With GGA-PBE, we obtain for Ga9In2YN12 (P1) (-3% biaxial strain parallel to (010)) a lattice constant a of 6.133 Å, a lattice parameter b of 6.746 Å, a unit-cell parameter c of 8.283 Å, a density ρ of 6.186 g cm⁻³, an average nearest-neighbor distance ⟨dNN⟩ of 1.960 Å and a minimum first-shell distance around In of 2.090 Å.
With r²SCAN, we obtain for NbPb2AlO6 (Pmm2) a volume of 12 Å^3/atom.
Calculations on aluminum orthotantalate (AlTaO4) (Pbcn) with GGA-PBEsol yield a volume of 10 Å^3/atom. In experiments on it, the volume is 10.06 Å³/atom (diffraction).
Calculations on rhombohedral barium metatitanate (-2.4% biaxial strain parallel to (0001)) with GW (G₀W₀@LDA) yield a calculated band gap Eg of 4.0 eV. As measured, unstrained BaTiO3 (tetragonal, P4mm) has a band gap of 3.3 eV.
With GGA-PBEsol, we obtain for Cu3Zn3Si2 (Pmmm) (8 GPa) a lattice constant a of 3.645 Å, a lattice parameter b of 3.655 Å, a unit-cell parameter c of 7.265 Å, a density ρ of 7.598 g cm⁻³, an average nearest-neighbor distance ⟨dNN⟩ of 2.545 Å and an average Cu-site bond length (12 nearest neighbors) of 2.569 Å.
With GGA-PBE, we obtain for Al2YLaO6 (R32) an E_form of -3.3 eV/atom.
Calculations on a sheet of Si3H (both in-plane lattice constants changed by +1%) with LDA yield a calculated band gap Eg of 0.7 eV.
With HSE, we obtain for CdH2O2 (P-3m1) a calculated band gap Eg of 3.2 eV. In experiments on CdH2O2 (P-3m1), the band gap is 4.45 eV (nanostructure, 40 nm, optical absorption).
With GGA-PBE, we obtain for GaScLa2O6 (P4/mmm) a directional harmonic mean hole mass ⟨1/mh*⟩⁻¹ of 0.794 m_e.
With GGA-PBE, we obtain for Li2TaNbO6 (R3) a directional harmonic mean hole mass ⟨1/mh*⟩⁻¹ of 2.125 m_e.
With GW (G₀W₀@LDA), we obtain for cubic strontium titanium trioxide (Pm-3m) (-2% [001] uniaxial strain) a calculated Eg (direct) of 3.749 eV. When unstrained SrTiO3 (cubic perovskite, Pm-3m) is measured, the smallest direct gap is 3.75 eV.
Calculations on Ru2CoPdSi8 (P2/m) with PET-OMat-S (machine-learned potential) yield an E_form of -0.3 eV/atom.
With LDA, we obtain for AgNaSe (P4/nmm) (ε_biax = +1.5% in the (001) plane, all other strains zero) a calculated band gap Eg of 0.0 eV.
With SevenNet-0 (machine-learned potential), we obtain for YbZrS2F2 (P4mm) an elastic stiffness constant C44 of 45.61 GPa.
Calculations on SiGe (R-3m) (-1% biaxial strain in the (11-20) plane) with LDA yield a volume of 20 Å^3/atom.
With GGA-PBEsol, we obtain for Al6CoRhRu4 (P4mm) (+2.25% biaxial strain parallel to (001)) a strain-induced change in total energy of 14.76 meV atom⁻¹ and an average in-plane normal stress (+ tensile, − compressive) of 7.953 GPa.